compound & symmetry & system & experiment & method & atomic volume [Å³/atom] \\
\hline
anti-CdCl2-type Cs2O & R-3m & biaxially strained by +2.4% in the (0001) plane & unstrained Cs2O (R-3m): volume = 33.10 Å³/atom (diffraction) & PBEsol+D3(BJ) & 30.6 \\
Ca3Ag3P2Bi & P-6 & - & - & PET-OMat-S (machine-learned potential) & 22.5 \\